Calculated properties

We ran LDA on BeTe (space group F-43m) (-2.4% uniaxial strain along [110]) and found that its mean electron effective mass is 0.34 m_e. When LaY2Co4In2 (space group C2/m) is calculated with SevenNet-l3i5 (machine-learned potential), the lowest optical phonon at the zone centre (negative if imaginary) is 65.32 cm⁻¹. We ran PBEsol on Ga$_4$AlInN$_6$ (space group R3) (+2% biaxial strain parallel to (11-20), zero out-of-plane strain) and found that its theoretical band gap is 1.4 eV. We ran HSE06+D3 on germanium tetrahydride (space group I-43m) (remark: doubtful: two programs disagree under rev-vdW-DF2) and found that its volume is 16 Å³/atom. When MnGa4 (space group Im-3m) (+2% biaxial strain in the (110) plane, other dimensions held) is calculated with LDA (remark: not the ground state), the density of states within about 0.2 eV of the Fermi level is 0.575 states/eV per atom, the spin polarisation near the Fermi level is 25.11 %, the largest spin moment on one atom is 0.333 μB, the magnetocrystalline anisotropy (positive for an easy axis) is 0.000 meV/atom, the magnetocrystalline anisotropy per volume (positive for an easy axis) is 0.000 MJ/m³ and the orbital moment of the most magnetic element is -0.004 μB. In the lab, unstrained MnGa4 (cubic PtHg4 type, Im-3m) shows an ordered moment of 0.8 μB (for Mn, 1.5 K, neutron powder diffraction). We ran QSGW on HHgOF (space group Pmn2$_1$) and found that its theoretical smallest direct gap is 3.277 eV. When ScPtCo$_2$ (space group P4/mmm) (↑↓↑↓ spin order) is calculated with TM, the density of states within about 0.4 eV of the Fermi level is 0.750 states/eV per atom, the largest spin moment on one atom is 1.371 μB and the energy relative to the parallel start is -9.916 meV per Co atom. We ran PBEsol on Sc$_3$GaO$_6$ (space group R3) and found that its formation energy is -3.2 eV/atom.